| Crystal | Symmetry | expt. | Functional | Result |
|---|---|---|---|---|
| YVO3 | Pnma | volume = 11.14 Å³/atom (diffraction) | r2SCAN+U | atomic volume 11 Å³ per atom |
| HfOS | P213 | - | r2SCAN | r2SCAN Boltzmann-transport lattice thermal conductivity κ_l along the best-conducting direction at 300 K 9.01 W/(m·K) |